DFT results

[PET-MAD-S 1.6+D3(BJ) (machine-learned potential)] F2Ir2SeTe [P3m1, trigonal], SL with (m, n) = (1, 1): GH = 25.86 GPa, aggregate Young's modulus Y (VRH) = 67.24 GPa, single-crystal elastic constant C11 = 158.7 GPa, single-crystal elastic constant C12 = 68.97 GPa, single-crystal elastic constant C13 = 37.53 GPa, single-crystal elastic constant C33 = 40.32 GPa
[r2SCAN] AsMo2P [Pmm2, orthorhombic], SL with (m, n) = (2, 2): cell volume per atom = 15.3 Å3/atom
[PBEsol] Fe2Pt2V [C2/m, monoclinic] (remark: doubtful): magnetic moment = 0.90 μB per atom
[MACE-MPA-0 (machine-learned potential)] ScSb (scandium antimonide) [P63/mmc, hexagonal]: enthalpy of formation = -0.94 eV per atom [measured: ScSb (Fm-3m): formation enthalpy -224 kJ/mol (298 K, direct synthesis calorimetry)]